1. aluminum niobate [C2/c, No. 15]: SevenNet-0 (machine-learned potential) volume per atom 9.8 Å³ per atom
2. Mg5In4Al [P4/mmm]: PET-OMAD-S (machine-learned potential) volume per atom 21.7 Å³ per atom
3. Cd4ZnSeTe4 [Cm]: Stillinger-Weber (force field) volume per atom 31.5 Å³ per atom
4. Ni$_{3}$Co$_{2}$ [C2/m, No. 12]: r2SCAN+rVV10 volume per atom 10.5 Å³ per atom
5. Ni$_{3}$Ir [P4/mmm, No. 123]: GGA-PBEsol volume per atom 11.4 Å³ per atom
6. La4Y2SbP3 [Amm2]: GGA-PBEsol volume per atom 25.9 Å³ per atom
7. Pb2SeTe [P4/nmm]: HSE volume per atom 32.1 Å³ per atom
8. Ta$_{8}$SeS$_{3}$ [I4mm, No. 107]: rev-vdW-DF2 volume per atom 17.5 Å³ per atom
9. ZnNiRhTa [I$\bar{4}$m2, No. 119]: GGA-PBEsol volume per atom 13.5 Å³ per atom
10. SnSc$_{5}$Se$_{4}$ [I4/m, No. 87]: GGA-PBEsol volume per atom 20.7 Å³ per atom
11. InNb$_{3}$ [P4/mmm, No. 123]: r²SCAN volume per atom 18.9 Å³ per atom; vs experiment: InNb3 (Pm-3n): volume 18.64 Å³/atom (diffraction)
12. Ni2AgCu3 [P4/mmm]: SevenNet-0 (machine-learned potential) volume per atom 12.5 Å³ per atom
13. SrBa$_{3}$PBr$_{5}$ [Imm2, No. 44]: MACE-MPA-0+D3(BJ) (machine-learned potential) volume per atom 36.7 Å³ per atom
14. Pb$_{2}$SrBa$_{7}$Te$_{10}$ [Amm2, No. 38]: PET-MAD-S 1.6 (machine-learned potential) volume per atom 41.3 Å³ per atom
15. Cu$_{4}$Au$_{3}$ [Fmmm, No. 69]: PET-MAD-S 1.6 (machine-learned potential) volume per atom 14.1 Å³ per atom
16. Au$_{2}$Nb [Cmmm, No. 65]: r²SCAN volume per atom 17.2 Å³ per atom; vs experiment: Au2Nb (P6/mmm): volume 16.89 Å³/atom (diffraction)
17. SnZrGe$_{2}$Si$_{4}$O$_{16}$ [Cm, No. 8]: r²SCAN volume per atom 9.3 Å³ per atom
18. chalcopyrite CuBSe2 [I-42d]: GGA-PBEsol volume per atom 16.5 Å³ per atom
19. ZnAg$_{2}$AsSe$_{4}$ [I$\bar{4}$, No. 82]: GGA-PBEsol volume per atom 24.9 Å³ per atom
20. Ga$_{3}$AlSb$_{4}$O$_{16}$ [C2, No. 5]: SevenNet-l3i5 (machine-learned potential) volume per atom 10.9 Å³ per atom
21. TlCs$_{2}$As [Amm2, No. 38]: GGA-PBEsol volume per atom 42.4 Å³ per atom
22. Al$_{6}$Ag$_{6}$YLa$_{2}$ [Fmmm, No. 69]: r²SCAN volume per atom 21.0 Å³ per atom
23. Fe2Nb2O7 [C2/m]: GGA-PBEsol volume per atom 13.1 Å³ per atom
24. PdAu5Cu4 [Cmmm]: EAM (force field) volume per atom 14.7 Å³ per atom